{"compound": "Li3SeF", "space_group": "Pm-3m", "method": "DFT (r2SCAN)", "shear modulus of elasticity [GPa]": 41, "modulus of elasticity [GPa]": 97}
{"compound": "Cu4ErPd", "space_group": "F-43m", "method": "DFT (r2SCAN)", "ρ_calc [g/cc]": 10.36, "energy relative to competing phases [meV per atom]": -23, "N(EF) [per eV per atom]": 0.62}
{"compound": "BaCl6Rb2", "space_group": "P-1", "method": "r2SCAN+rVV10", "atomic volume [A^3/atom]": 31}
{"compound": "Sc2NS", "space_group": "P63/mmc", "method": "DFT (r2SCAN)", "net magnetization [Bohr magnetons per atom]": 0.0}
{"compound": "BaSrO2", "space_group": "R-3m", "method": "hybrid DFT (HSE06)", "calculated Eg^dir [eV]": 4.00, "calculated band gap including spin-orbit coupling [eV]": 3.94}
{"compound": "orthorhombic FeHoO3", "measured": "density 7.956 g/cm³ (single crystal, X-ray density, X-ray diffraction)", "method": "r2SCAN+U", "ρ_calc [g/cc]": 8.01, "energy relative to competing phases [meV per atom]": -16}
{"compound": "BaCa2P2", "space_group": "P-3m1", "method": "r2SCAN+rVV10", "shear modulus of elasticity [GPa]": 25, "modulus of elasticity [GPa]": 63}
{"compound": "NaRhTe2", "space_group": "P-3m1", "system": "(10-12) surface", "method": "DFT (r2SCAN)", "γ_surf [J m-2]": 0.4}
{"compound": "Br6Na3Y", "space_group": "P2_1/c", "method": "hybrid DFT (HSE06)", "calculated Eg^dir [eV]": 5.54, "calculated band gap including spin-orbit coupling [eV]": 5.40}
{"compound": "Hf3Zr2Ni2", "space_group": "Cmmm", "system": "(100) surface, no spin", "method": "DFT (r2SCAN)", "work function φ [eV]": 3.9}
{"compound": "C4S2F12", "space_group": "P21/c", "method": "r2SCAN+D4", "shear modulus of elasticity [GPa]": 7, "modulus of elasticity [GPa]": 17}
{"compound": "AuAsO4", "space_group": "C2/c", "method": "AFQMC on cohesion (against r2SCAN)", "cohesive energy correction ΔE_coh from AFQMC [eV atom⁻¹]": -0.05}
{"compound": "Al5Mn", "space_group": "P-62m", "method": "DFT (r2SCAN)", "shear modulus of elasticity [GPa]": 58, "modulus of elasticity [GPa]": 139}
{"compound": "MgSc2S4", "space_group": "Fd-3m", "system": "(100) surface", "method": "DFT (r2SCAN)", "γ_surf [J m-2]": 0.6}
{"compound": "MgAs2", "space_group": "Pna21", "system": "(100) surface", "method": "DFT (r2SCAN)", "γ_surf [J m-2]": 0.4}
{"compound": "CoCs2F5", "space_group": "Cmmm", "method": "hybrid DFT (HSE06)", "calculated Eg^dir [eV]": 4.14, "ρ_calc [g/cc]": 3.94, "energy relative to competing phases [meV per atom]": -22}
{"compound": "B4CrTb", "space_group": "Pbam", "method": "DFT (r2SCAN)", "formation energy per atom [eV atom⁻¹]": -0.7}
{"compound": "BaMgO6SrTe", "space_group": "P4/nmm", "method": "DFT (r2SCAN)", "calculated energy gap [eV]": 3.1}
{"compound": "AlAs4Ca3Na3", "space_group": "P6_3mc", "method": "hybrid DFT (HSE06)", "net magnetization [Bohr magnetons per atom]": 0.0}
{"compound": "Cu2PbS2Te", "space_group": "Cmc2_1", "method": "DFT-PBEsol", "formation energy per atom [eV atom⁻¹]": -0.2}
{"compound": "ClK", "measured": "bulk modulus 17.4 GPa (ultrasonic)", "method": "DFT (r2SCAN)", "bulk modulus [GPa]": 19}
{"compound": "zinc-blende MgTe", "measured": "band gap 3.67 eV (2 K), band gap 3.5 eV (quoted in the Experimental column of Table 1)", "method": "hybrid DFT (HSE06)", "calculated Eg^dir [eV]": 3.33, "calculated band gap including spin-orbit coupling [eV]": 3.04}
{"compound": "D022 Ga3Ta", "method": "DFT (r2SCAN)", "strain at ultimate tensile strength (UTS) [%]": 24, "ideal tensile strength in the [001] direction [GPa]": 22.6}
{"compound": "I5PSr4", "space_group": "C2/m", "method": "DFT (r2SCAN)", "net magnetization [Bohr magnetons per atom]": 0.0}
{"compound": "As2Cu3K2Rb", "space_group": "R-3m", "method": "DFT (r2SCAN)", "bulk modulus [GPa]": 27}
{"compound": "CGaTi2 MAX phase", "space_group": "P6_3/mmc", "method": "PBEsol+DMFT at 600 K with a fixed double counting, paramagnetic", "Eg (DMFT, paramagnetic) [eV]": 0.0, "DMFT mass renormalization": 1.13, "Sommerfeld parameter γ per f.u. in dynamical mean-field theory (DMFT) [mJ/(mol K²)]": 3.5, "largest DMFT instantaneous local moment m_inst along the spin quantisation axis [μ_B]": 1.55, "largest long-lived local moment along one axis in paramagnetic DMFT [μ_B]": 0.08}
{"compound": "(131)-oriented CaO6Sr5 surface", "space_group": "C2/m", "method": "DFT (r2SCAN)", "ionisation energy [eV]": 3.8}
{"compound": "AlGeTe3", "space_group": "P-31m", "method": "r2SCAN+rVV10", "ρ_calc [g/cc]": 5.37, "energy relative to competing phases [meV per atom]": -2, "E_coh [eV atom⁻¹]": 3.36}
{"compound": "CuMnO2", "space_group": "C2/m", "method": "r2SCAN+U+rVV10", "E(lowest collinear) − E(spin spiral) [meV per magnetic atom]": 0.0, "spin-spiral turn angle between the closest neighbors that turn, measured from collinear alignment [deg]": 0.00, "spin-spiral twist rate q [° per nm]": 0}
{"compound": "Fe5Hf6Tc", "space_group": "Immm", "method": "DFT (r2SCAN)", "shear modulus of elasticity [GPa]": 103, "modulus of elasticity [GPa]": 260}
{"compound": "AsS6Sb3", "space_group": "Pmc2_1", "method": "r2SCAN+rVV10", "atomic volume [A^3/atom]": 24}
{"compound": "YFe4Si2", "space_group": "Pnnm", "system": "no spin", "method": "DFT (r2SCAN)", "ρ_calc [g/cc]": 6.75, "E_coh [eV atom⁻¹]": 4.68, "N(EF) [per eV per atom]": 1.436}